First-principles data

With vdW-DF-cx, we obtain for FeCo3(1 1 1) (Pm-3m, cubic) (d_slab = 6.0 Å) a vacuum work function of 4.90 eV. Calculations on ZrCuSn2 (P4/nmm, tetragonal) with PBEsol yield a frequency of the lowest Γ-point optical mode (negative values denote imaginary frequencies) of 55.36 cm-1. Calculations on Pb6SSe2Te3(0 1 0) (C2/m, monoclinic) (d_slab = 6.6 Å) with PBEsol yield an E_surf of 0.53 J m⁻². Calculations on V_Os^0 in beta-pyrochlore CsOs2O6 (pure-element reservoirs, 36-atom supercell) with rev-vdW-DF2 (remark: doubtful: it includes the strain energy of another functional's geometry) yield a defect formation energy of 3.67 eV. Calculations on a two-dimensional structure of ordered Cd0.5Zn0.5PS3 (C2, monoclinic) (1 monolayer) with PBE+D3(BJ) yield an electron affinity χ of 3.96 eV. With TPSS, we obtain for ordered Ga0.4Al0.6P0.4As0.6(1 0 0) (Imm2, orthorhombic) (d_slab = 5.9 Å) an IP of 5.27 eV. With LDA, we obtain for ordered Sc0.5In0.5N(1 1 0) (P4/mmm, tetragonal) (d_slab = 4.6 Å) an electron affinity χ of 3.94 eV. With PBE, we obtain for V_S^0 in bismuth oxysulfide (I4/mmm, tetragonal) (pure-element reservoirs, 25-atom supercell) (remark: doubtful: it includes the strain energy of another functional's geometry) a defect formation energy of 2.49 eV. Calculations on LaYTaNbO8 (C2, monoclinic) with MACE-MPA-0 (machine-learned potential) yield a volume per atom of 13.5 A^3/atom. Calculations on Al_Ni^0 (8-fold site) in Ru2CoNi3Al6 (Cmmm, orthorhombic) (pure-element reservoirs, 36-atom supercell) with PET-OMat-S (machine-learned potential) yield a defect formation energy of 1.53 eV. With r²SCAN, we obtain for Zr_Nb in cubic niobium-tin (doped with 4.17% zirconium) a length of lattice vector a of 5.316 angstrom, a mean dopant-site bond length (CN = 14) of 3.123 angstrom and a relative change in mean atomic volume of 0.784 %. Calculations on NbVAsP(1 0 0) (Imm2, orthorhombic) (d_slab = 6.6 Å) with PBE yield an E_surf of 2.23 J m⁻². Calculations on HfNi2Sb(10-10) (P63/mmc, hexagonal) (d_slab = 10.8 Å) with r²SCAN yield a vacuum work function of 3.77 eV. Calculations on InAl2N3 (Cm, monoclinic) with PBE yield an average distance from In to its 4 nearest neighbors of 2.155 angstrom. Calculations on CdZn4S5 (R3m) with LDA yield a computed largest Eg near the Fermi energy of 1.445 eV and a computed ε(lowest unoccupied) − ε(highest occupied) of 1.445 eV. Measurements on CdZn4S5 (alloy, F-43m) find a band gap of 3.25 eV (film, 190 nm, optical absorption). Calculations on a sheet of CdSbSe3 (C2/m) (2 layers) with PBE0@PBE (remark: doubtful: the cells may differ in a second way, such as a distortion that only some of them made, so their differences needn't come from the stated change) yield an IP of 6.65 eV. With PBEsol, we obtain for Ba2Ge (Pnma, orthorhombic) a length of lattice vector a of 8.356 angstrom, a b-axis length of 5.338 angstrom and a length of lattice vector c of 10.05 angstrom. As measured, it has a = 8.38, b = 5.48, c = 10.04 Å (diffraction, on the paper's own axes). Calculations on Bi3SbTe6 (Pm, monoclinic) with PBE+D3(BJ) yield a mixing energy relative to Bi2Te3 and Sb2Te3 in the R-3m structure of 1.415 meV atom⁻¹. With PBEsol, we obtain for Cl_Se in ordered Sn0.5Si0.5SSe (C2, monoclinic) (doped with 10% chlorine) a net spin magnetic moment per cell of 1 μB and a largest local spin magnetic moment μ_spin of 0.144 μB. Calculations on P_Si (site 5 of 6) in NbSi6C7 (R3m, rhombohedral) (doped with 16.7% phosphorus) with rev-vdW-DF2 yield a DOS within ~0.4 eV of EF of 0.207 states/eV per atom. Calculations on ordered Na0.5Li0.5Ta0.5Nb0.5O3 (R3, rhombohedral) with LDA yield a mh* (harmonic average over directions) of 2.491 m0 and a mixing energy relative to NaLiNb2O6 and NaLiTa2O6 in the R3 structure of 1.242 meV atom⁻¹. With MACE-MPA-0 (machine-learned potential), we obtain for Y2Re4Si2BC (C2/m, monoclinic) a formation energy per atom of -0.50 eV per atom. With r²SCAN0, we obtain for Fe_Mn in Cs2MnTe2 (C2/c, monoclinic) (1 out of 6) a computed largest Eg near the Fermi energy of 4.113 eV, a computed ε(lowest unoccupied) − ε(highest occupied) of 4.113 eV, a net spin magnetic moment per cell of 1 μB and a largest local spin magnetic moment μ_spin of 4.503 μB. Calculations on CsCl-type ruthenium aluminide(1 1 0) (d_slab = 4.2 Å) with LDA (remark: doubtful: it includes the strain energy of another functional's geometry) yield an E_surf of 2.78 J m⁻². With r²SCAN, we obtain for antifluorite potassium sulfide(1 1 1) (d_slab = 4.3 Å) an IP of 3.24 eV. Calculations on MgScAlO4(11-20) (R3m, rhombohedral) (d_slab = 8.1 Å) with PBEsol yield an IP of 5.68 eV. With SevenNet-0 (machine-learned potential), we obtain for N_C^0 in ZrNbCN (P4/mmm, tetragonal) (pure-element reservoirs, 32-atom supercell) a defect formation energy of -1.30 eV. With PBE+D3, we obtain for orthorhombic magnesium silicon nitride(1 0 0) (Pna21, orthorhombic) (d_slab = 7.9 Å) an IP of 4.59 eV. With PBE, we obtain for Ag_Hg (next to 3 Se and 1 Te) in ordered HgSe0.5Te0.5 (R3m, rhombohedral) (1 out of 14) an energy of substitution of 0.45 eV. Calculations on HfMoN2 (P-6m2, hexagonal) with PET-OMat-S (machine-learned potential) yield a B0 of 286 GPa. Calculations on a (0001) film of Rb3Bi (about 12 Å thick) with LDA (remark: doubtful: the gap is so narrow that the bands may be crossed or inverted) yield a computed band gap of 0.05 eV. With PBE0@PBE, we obtain for lanthanum yttrium oxide(0 1 0) (P21/m, monoclinic) (d_slab = 3.8 Å) an electron affinity χ of 0.93 eV.